DFT results

With PBE0, we obtain for perovskite NdScO3 (remark: 4f levels left out) a calculated minimum vertical gap between the valence and conduction bands of 6.93 eV and a calculated fundamental gap including spin–orbit effects of 6.90 eV. In the lab, NdScO3 (Pnma) shows an optical gap of 5.52 eV (extrapolated as a direct edge, at an unstated temperature, by spectroscopic ellipsometry, on a film) and a band gap of 5.52 eV (film, ellipsometry). With DFT-HSE06, we obtain for Ruddlesden–Popper Sr3Ti2O7 [I4/mmm] a net magnetic moment μ of 0.00 μB per atom.